DFT results

Formula	Space group	Case	Functional	Remark	Result	lab value
Ni2SnIn	P4/mmm	-	OFR2	-	energy of formation -0.06 eV/atom	-
ordered Mg<sub>0.5</sub>Zn<sub>0.5</sub>O	Cmmm	-0.75% biaxial strain in the (001) plane	HSE06	-	theoretical band gap 3.75 eV	Mg0.5Zn0.5O (alloy, P63mc): band gap 4.5 eV (film)
Al<sub>3</sub>Pd<sub>4</sub>La	R-3m	-	r2SCAN	-	energy of formation -0.90 eV/atom	-
GaAu<sub>2</sub>LuS<sub>4</sub>	I-4	-	PBEsol	-	volume 22.4 Å³/atom	-
TiTa<sub>3</sub>N<sub>2</sub>	P3m1	-	PET-OMat-S (machine-learned potential)	-	elastic constant C44 88.52 GPa; Poisson's ratio (Hill average) 0.332; longitudinal speed of sound in a polycrystal 5.256 km/s; transverse speed of sound in a polycrystal 2.636 km/s; elastic Debye temperature 372.2 K	-
AgPd<sub>3</sub>	Pm-3m	-0.75% biaxial strain in the (001) plane	HSE06	without LO-TO splitting	top optical phonon 211 cm-1	-
Sn<sub>2</sub>TiO<sub>6</sub>	P-31m	-	HSE06	-	theoretical smallest direct gap 4.204 eV	-
BeBa<sub>2</sub>N<sub>2</sub>	I4/mmm	+0.75% uniaxial strain along [100]	HSE06	-	theoretical band gap 1.58 eV	-
PbSe<sub>2</sub>	Pnnm	-	SG4	-	volume 30.8 Å³/atom	-
GaNiNb<sub>6</sub>	Pm-3	-	BLYP	-	density of states within about 0.2 eV of the Fermi level 1.437 states/eV per atom	-
Cu<sub>3</sub>RbS<sub>2</sub>	C2/m	-	r2SCAN+rVV10	-	volume 18.2 Å³/atom	-
In<sub>5</sub>AlAs<sub>3</sub>Bi<sub>3</sub>	P3m1	-	LDA	-	energy of formation -0.08 eV/atom	-